Simulation summary

compound & symmetry & case & theory & remark & mean atomic volume [Å³/atom] & experimental value \\
\hline
pyrochlore Lu₂Ti₂O₇ & Fd-3m & - & DFT-PBEsol & - & 11.2 & - \\
3R-NbSe₂ & R3m & - & rVV10 & - & 22.8 & volume 21.62 Å³/atom (diffraction) \\
tetragonal AuPt₃ & I4/mmm & - & DFT-PBEsol & - & 15.5 & - \\
FeB-type TiSi & Pnma & +0.5% equibiaxial strain in (001) & LAK & - & 15.1 & - \\
hexagonal Cu₂AlGaO₄ & P-6m2 & 2/2 SL & DFT-r2SCAN & - & 10.4 & - \\
rhombohedral Ge₅SiC₂ & R3m & - & DFT-PBEsol & - & 16.6 & - \\
cubic Rb₂LiRhF₆ & Fm-3m & - & MS1 & - & 14.3 & - \\
9R-BaRuO3 & R-3m & -2.4% uniaxial strain along [11-20] & PET-OMat-S (machine-learned potential) & - & 14.1 & unstrained BaRuO3 (R-3m): volume 13.78 Å³/atom (diffraction) \\
monoclinic Sc₄HfTiIr₆ & C2/m & +1% equibiaxial strain in (100) & PET-OMat-S (machine-learned potential) & - & 16.9 & - \\
YbCo2 & Fd-3m & +1% biaxial strain in the (001) plane & SevenNet-0 (machine-learned potential) & - & 15.0 & unstrained YbCo2 (Fd-3m): volume 15.04 Å³/atom (diffraction) \\
trigonal Cs₃BrI₂ & P-3m1 & - & BLYP & - & 59.4 & - \\
SnPb4Se2Te3 & R3m & - & DFT-r2SCAN & - & 32.1 & - \\
tetragonal Ba₂CrTaSO₅ & I4mm & - & DFT-HSE06 & not the ground state & 14.7 & - \\
orthorhombic PdAgO₂ & Pmmm & - & BEEF-vdW & - & 14.5 & - \\
triclinic Ag₂InAlS₂Se₂ & P1 & - & rev-vdW-DF2 & - & 24.9 & - \\
tetragonal HfZr₂PbO₈ & I-42m & pressurized to 7.5 GPa & DFT-r2SCAN & - & 11.2 & - \\
monoclinic SnPb₂O₆ & C2/m & - & DFT-r2SCAN & - & 14.0 & - \\
tetragonal CsZn₄P₂As & P4/mmm & - & DFT-PBEsol & - & 21.3 & - \\
tetragonal MgIn₂SiN₄ & I-42m & - & DFT-r2SCAN & - & 12.9 & - \\
rhombohedral MgHfF₆ & R-3 & - & DFT-HSE06 & - & 15.9 & - \\
orthorhombic SiC & I2₁2₁2₁ & - & GFN1-xTB (tight binding) & - & 11.6 & SiC (24-layer polytype, R3m): volume 10.37 Å³/atom (diffraction) \\
Zr3AgZn2 & P4/mmm & -0.8% biaxial strain in the (001) plane & DFT-PBEsol & - & 18.4 & - \\
tetragonal Mo₃Au₂ & I4/mmm & - & DFT-r2SCAN & - & 16.4 & - \\
tetragonal Hf₂NbGa & P4/mmm & - & DFT-r2SCAN & - & 19.1 & - \\